{"formula": "Si-I", "xc": "LDA", "calculated smallest direct gap [eV]": 2.535, "expt.": "smallest direct gap = 3.38 eV (298 K, approximate, transition at zone centre, electromodulation reflectance)"}
{"formula": "MoSSe", "sg": "P6̄m2", "case": "P6̄m2-type order, 5% pairs of dissimilar atoms", "xc": "GFN1-xTB (tight binding)", "remark": "doubtful: it relaxed to a cell whose proportions differ from the given one's by over 8%", "volume per atom [Å3/atom]": 19.1}
{"formula": "MgTi₁₁Si₈", "sg": "P4/m", "case": "(001) biaxial strain, ε = +1.6%", "xc": "LDA", "D(E) averaged from about 0.4 eV below to about 0.4 eV above E_F [states/eV per atom]": 0.745}
{"formula": "Ti₃Al₃C₅", "sg": "P6₃/mmc", "xc": "SevenNet-0 (machine-learned potential)", "G_H [GPa]": 116.7, "E_VRH [GPa]": 292.9, "C11 [GPa]": 376.0, "C12 [GPa]": 154.0, "C13 [GPa]": 106.2, "C33 [GPa]": 322.1}
{"formula": "GaAl₄As₅", "sg": "R3m", "case": "(0001) biaxial strain, ε = +3.6%", "xc": "r2SCAN", "calculated smallest direct gap [eV]": 0.851}
{"formula": "Ti₃VO₈", "sg": "C2/m", "case": "+1.5% axial strain in the [010] direction", "xc": "PBEsol", "highest spin magnetic moment among all atomic sites [μB]": 0.695, "E_strain [meV atom⁻¹]": 2.561, "uniaxial stress σ (positive in tension) [GPa]": 5.310}
{"formula": "CaPbSn₂O₆", "sg": "P4/mmm", "xc": "LDA", "volume per atom [Å3/atom]": 13.0}
{"formula": "Pb₃Zn₂S₄Se", "sg": "R3m", "xc": "MACE-MPA-0 (machine-learned potential)", "remark": "without LO-TO splitting", "top zone-centre optical mode [cm⁻¹]": 330}
{"formula": "pyrophanite (MnTiO3)", "sg": "R-3", "case": "+3.38% shear strain between [1-100] and [11-20]", "xc": "LDA", "remark": "doubtful", "m_h* (harmonic average over directions) [m0]": 4.020}
{"formula": "Fe3PtPdNi", "sg": "Pmm2", "xc": "r2SCAN", "D(E) averaged from about 0.2 eV below to about 0.2 eV above E_F [states/eV per atom]": 0.547, "spin polarisation near the Fermi level [%]": -57.29, "highest spin magnetic moment among all atomic sites [μB]": 3.361}
{"formula": "alpha′-Ag3In", "sg": "Pm-3m", "xc": "PET-MAD-S 1.6 (machine-learned potential)", "G_H [GPa]": 20.78, "E_VRH [GPa]": 56.95, "C11 [GPa]": 88.17, "C12 [GPa]": 65.52, "C44 [GPa]": 31.18, "expt.": "Ag3In (alloy, P63/mmc): Young's modulus = 82.3 GPa (303 K, nanoindentation)"}
{"formula": "ZrSiC2", "sg": "P63mc", "xc": "PBE", "average electron effective mass [m0]": 0.48}
{"formula": "Mg2SO", "sg": "P4/mmm", "case": "-1% biaxial strain in the (001) plane", "xc": "PBE", "volume per atom [Å3/atom]": 13.9}
{"formula": "HfZr₃S₈", "sg": "Pm", "xc": "MACE-MPA-0 (machine-learned potential)", "volume per atom [Å3/atom]": 20.8}
{"formula": "RbCuTiN₂", "sg": "P4̄m2", "xc": "r2SCAN", "unit cell dimension a [Å]": 3.587, "unit-cell parameter c [Å]": 6.504, "density ρ [g/cc]": 4.464, "nearest-neighbor distance averaged over all atoms [Å]": 2.203, "shortest Rb–neighbor distance in the first coordination shell [Å]": 2.932, "longest Rb bond length in the first coordination shell [Å]": 3.587}
{"formula": "MnNbSi2", "sg": "P21", "case": "+1.6% uniaxial strain along [010]", "xc": "PBE", "D(E) averaged from about 0.2 eV below to about 0.2 eV above E_F [states/eV per atom]": 0.655, "spin polarisation near the Fermi level [%]": 6.23, "highest spin magnetic moment among all atomic sites [μB]": 1.428}